DFT results

crystal	symmetry	functional	volume [Å³/atom]	lab value
Zr4Co4BiSb3	P-43m	PET-OMat-S (machine-learned potential)	19.2	-
hexagonal Ta₃NbW₂C₆ (tantalum niobium tungsten carbide)	P6̄2m	PET-OMat-S (machine-learned potential)	11.2	-
CdI2-type rhodium ditelluride	-	DFT-PBEsol	23.4	RhTe2 (Pa-3): volume = 22.27 Å³/atom (diffraction)
rhombohedral BiSbSeTe₂	R3m	PBE+D3(BJ)	30.5	-